Computed values

Within DFT (PBEsol), Mg5ZnSe6 (Cmmm) is found to have a lowest optical phonon at the zone centre (negative if imaginary) of -27.56 cm⁻¹.
diamond (carbon) (P = 9 GPa) was studied in DFT (LDA), where its volume equals 5.4 Å³ per atom. Experiment gives C (Fd-3m) at ambient pressure a volume of 5.67 Å³/atom (303 K, diffraction).
Within DFT (PBE), Hf3ZrO8 (Pmm2) is found to have a calculated smallest direct gap of 4.658 eV.
Within WC, Rb3Lu2P3 (R-3m) is found to have a density of states within about 0.2 eV of the Fermi level of 0.433 states/eV per atom.
Within SevenNet-0 (machine-learned potential), Ba2TiTaO6 (P4/mmm) (strained +1.12% in shear between [100] and [001]) is found to have an energy relative to the unstrained cell of 0.459 meV/atom and a shear stress of 0.955 GPa.
Within DFT (PBE), SiSn (P3m1) ((0001) in-plane biaxial strain of -0.5%) is found to have an energy relative to the unstrained cell of 0.602 meV/atom and a mean in-plane stress, positive in tension of -0.691 GPa.
Within DFT (PBE), MnCoPtPd (Pmm2) is found to have a longest distance from Mn to its first shell of neighbours of 2.786 Å.
Within DFT (PBEsol), IrCo5 (C2/m) (uniaxial [100] strain of +1.5%, laterally clamped) is found to have a density of states within about 0.2 eV of the Fermi level of 1.356 states/eV per atom, a spin polarisation near the Fermi level of -41.60 %, a largest spin moment on one atom of 1.770 μB and a uniaxial stress, positive in tension of 6.213 GPa.
Within DFT (r2SCAN), PdNiGeSi (Pm) (+4.5% biaxial strain in the (001) plane, other dimensions held) is found to have a calculated band gap of 0.00 eV.
Within DFT (PBEsol), half-Heusler yttrium platinum bismuthide ((111) in-plane biaxial strain of -4.5%) is found to have a volume of 23.3 Å³ per atom.
anatase hafnium oxide was studied in DFT (LDA), where its formation energy equals -3.96 eV per atom. In experiments on HfO2 (phase not stated), the formation enthalpy is -1113 kJ/mol (298 K).
Within DFT (PBE), HfAgGa2 (P4/mmm) is found to have a volume of 17.6 Å³ per atom.
Within rVV10, Zr3CN2 (P-3m1) is found to have a density of states within about 0.2 eV of the Fermi level of 0.314 states/eV per atom.
Within DFT (PBE), Sr2LaRuO6 (R-3) ((11-20) in-plane biaxial strain of -3%) is found to have a volume of 14.6 Å³ per atom.
TaNbS3Se (P3m1) (-0.8% biaxial strain in the (0001) plane) was studied in PBE+D3(BJ), where its density of states within about 0.2 eV of the Fermi level equals 0.824 states/eV per atom, its energy relative to the unstrained cell equals 2.128 meV/atom and its mean in-plane stress, positive in tension equals -1.997 GPa.
CeN (Fm-3m) was studied in TPSS, where its volume equals 15.9 Å³ per atom. When it is measured, the volume is 15.73 Å³/atom (diffraction).
Ge3Si (P3m1) was studied in DFT (LDA), where its volume equals 21.6 Å³ per atom.
AgO4I (I-42m) (under biaxial strain of +1% in the (001) plane, other dimensions fixed) was studied in PBE+D3(BJ) (remark: without LO-TO splitting), where its highest zone-center phonon frequency equals 763 cm⁻¹.
GaAl3N4 (R-3m) (under biaxial strain of +1.5% in the (11-20) plane, other dimensions fixed) was studied in DFT (PBE), where its mean distance to the nearest neighbour equals 2.066 Å, its shortest distance from Al to its first shell of neighbours equals 2.053 Å and its longest distance from Al to its first shell of neighbours equals 2.085 Å.
Within SevenNet-0 (machine-learned potential), AuCr2GaO4 (C2/m) (remark: not the ground state) is found to have a lowest optical phonon at the zone centre (negative if imaginary) of -44.76 cm⁻¹.
A 2D sheet of lanthanum diiodide (LaI2) was studied in MACE-MPA-0 (machine-learned potential), where its formation energy equals -1.59 eV per atom.
tin (Sn) (C2/m) (P = 0.5 GPa) was studied in DFT (PBE) (remark: doubtful), where its enthalpy relative to the Pm-3m structure equals -46.49 meV/atom.
Within DFT (PBEsol), Mg2ZrTiO6 (Fm-3m) is found to have a density of 3.860 g/cm³, a mean distance to the nearest neighbour of 2.096 Å, a lattice constant a of 7.874 Å and a mean distance from the Mg site to its 12 nearest neighbours of 2.784 Å.
Within DFT (PBE), delta-niobium nitride is found to have a bulk modulus of 309 GPa. Measurements on it find a bulk modulus of 292 GPa (single crystal, from measured single-crystal elastic constants).
Within PET-OMAD-S (machine-learned potential), Al8P7As (R3m) is found to have an elastic constant C44 of 37.20 GPa, a Poisson's ratio (Hill average) of 0.278, a Vickers hardness (empirical estimate) of 6.359 GPa, a longitudinal speed of sound in a polycrystal of 7.348 km/s, a transverse speed of sound in a polycrystal of 4.073 km/s and an elastic Debye temperature of 491.5 K.
fcc zirconium was studied in ADP (force field), where its volume equals 23.4 Å³ per atom. Measurements on Zr (Im-3m) find a volume of 23.72 Å³/atom (diffraction).
SrCaF4 (Fd-3m) was studied in DFT (LDA), where its volume equals 14.0 Å³ per atom.
Al3As2Sb (P3m1) (uniaxial [0001] strain of -0.75%) was studied in DFT (PBEsol), where its mean transverse strain equals 0.168 %.
Within DFT (PBEsol), CoPdNiSi6 (P3m1) is found to have a density of states within about 0.2 eV of the Fermi level of 0.211 states/eV per atom.
CoPd (Imma) was studied in DFT (PBE), where its net magnetic moment equals 1.08 μB per atom. Measurements on CoPd (alloy, Fm-3m) find a saturation moment per atom of 1.165 μB (magnetic induction).
Within DFT (PBE), ZrRuPdSi2 (I-4m2) is found to have a density of 7.500 g/cm³, a mean distance to the nearest neighbour of 2.491 Å, a lattice constant a of 3.952 Å, a lattice constant c of 10.06 Å and a mean distance from the Pd site to its 4 nearest neighbours of 2.396 Å.
Pb3GeSi6 (R3m) was studied in PET-MAD-S 1.6 (machine-learned potential), where its elastic constant C44 equals 27.77 GPa.